Computed values

Calculations on PdAl3 (P21/m, #11) with OFR2 yield a mean atomic volume of 15.2 Å^3/atom. Calculations on monoclinic GaTe (C2/m) with rVV10 yield a mean atomic volume of 31.4 Å^3/atom. Experimentally, it has a volume of 29.94 Å³/atom (diffraction). Calculations on Ga3AlP2As2 (P3m1) with PBEsol yield a mean atomic volume of 21.4 Å^3/atom. Calculations on TaTiGe2Si2 (C2/m, #12) with r²SCAN+SOC yield a mean atomic volume of 15.2 Å^3/atom.